Calculated properties

TiSTe (No. 186) / rVV10 / electronic DOS in a window of about ±0.2 eV centered on the Fermi energy 0.534 states/eV per atom / modulus of rigidity (Hill average) 18.36 GPa / VRH Young's modulus 46.67 GPa / elastic stiffness constant C11 90.71 GPa / elastic stiffness constant C12 26.15 GPa / elastic stiffness constant C13 12.66 GPa
SrIn5 (No. 191) / rev-vdW-DF2 / electronic DOS in a window of about ±0.2 eV centered on the Fermi energy 0.495 states/eV per atom
K2InF5 (No. 123) / SG4 / average electron effective mass 0.68 mₑ
RbMgSbI6 (P312), at 8 GPa / vdW-DF-C09 (remark: without LO-TO splitting) / highest-frequency Γ mode without LO–TO splitting 312 cm⁻¹
SrPdF6 (No. 225) / SevenNet-l3i5 (machine-learned potential) / modulus of rigidity (Hill average) 12.59 GPa / VRH Young's modulus 34.88 GPa / elastic stiffness constant C11 109.8 GPa / elastic stiffness constant C12 20.79 GPa / elastic stiffness constant C44 3.37 GPa / Poisson's ratio νH in the Hill approximation 0.385
Rb2Pt (No. 225), on the lattice of Cs2Pt / LC-ωPBE / calculated smallest direct gap 6.163 eV
KTaN2 (No. 122) / DFT (PBEsol) / lowest zone-centre optic mode frequency (negative when imaginary) 79.38 cm⁻¹ / mean electronic dielectric constant ε∞ 5.634 / lattice thermal conductivity at room temperature, averaged over x, y and z 2.347 W m⁻¹ K⁻¹ / lattice thermal conductivity perpendicular to the c axis at room temperature 2.553 W m⁻¹ K⁻¹ / κL,c(300 K) 1.935 W m⁻¹ K⁻¹ / mean phonon thermal conductivity κph at room temperature, excluding phonon-isotope scattering 2.351 W m⁻¹ K⁻¹
PdAuIn2 (No. 123) / vdW-DF-cx / cell volume per atom 18.9 Å^3/atom
AgCuAl2 (No. 47) / PET-OMAD-S (machine-learned potential) (remark: without LO-TO splitting) / highest-frequency Γ mode without LO–TO splitting 254 cm⁻¹
Li3AuCl4 (No. 160) / DFT (PBEsol) (remark: doubtful) / harmonic mean of the directional hole effective masses 3.424 mₑ
MgSn3O4 (No. 25) / r²SCAN+rVV10 / E_f -1.68 eV atom⁻¹
Y3PtNi2 (No. 123) / optPBE-vdW / E_f -0.72 eV atom⁻¹
Ba2CN2F2 (No. 164) / DFT (r2SCAN) (remark: doubtful: two programs disagree under PBEsol) / harmonic mean of the directional hole effective masses 7.744 mₑ
V4GaSnC2 (No. 187), on the lattice of V4GaGeC2 / DFT (r2SCAN) / average nearest-neighbor distance 2.170 Å / average Sn-site bond length (12 nearest neighbors) 2.852 Å
CrMo2Pd6Zn3 (No. 65) / vdW-DF (remark: not the ground state; doubtful: it includes the strain energy of another functional's geometry) / E_f -0.23 eV atom⁻¹
Ta2NbWRu2 (No. 65) / hybrid DFT (HSE06) (remark: without LO-TO splitting) / highest-frequency Γ mode without LO–TO splitting 243 cm⁻¹
wurtzite BeSe (P63mc) / HSE06+D3(BJ) / calculated smallest direct gap 5.046 eV [observed: BeSe (zincblende, F-43m): smallest direct gap 5.5 eV (direct gap at zone centre)]
TiLiB (Cmcm) / r²SCAN+SOC / E_f -0.38 eV atom⁻¹
NaNbS2 (P-6m2) / hybrid DFT (HSE06) / calculated smallest direct gap 1.823 eV
K3RbPd2H4 (No. 38) / DFT (r2SCAN) / mass density 3.248 g/cm3 / average nearest-neighbor distance 2.151 Å / length of lattice vector a 5.875 Å / lattice parameter b 5.880 Å / lattice constant c 12.42 Å / average distance between Rb and its 5 nearest neighbours 2.919 Å
AuCu2Sn (No. 156) / DFT (PBEsol) / electronic DOS in a window of about ±0.2 eV centered on the Fermi energy 0.350 states/eV per atom / mean Fermi velocity ⟨vF⟩ 9.212 10⁵ m/s / elastic stiffness constant C11 115.4 GPa / elastic stiffness constant C12 105.2 GPa / elastic stiffness constant C13 100.2 GPa / elastic stiffness constant C33 143.9 GPa
B20 RhSi (P213) / DFT (PBEsol) / cell volume per atom 12.8 Å^3/atom [observed: RhSi (P21/c): volume 13.04 Å³/atom (diffraction)]
LuWN3 (No. 161) / MVS (remark: doubtful) / harmonic mean of the directional hole effective masses 0.983 mₑ
VIrCo (P63/mmc) / MACE-MPA-0 (machine-learned potential) (remark: without LO-TO splitting) / highest-frequency Γ mode without LO–TO splitting 222 cm⁻¹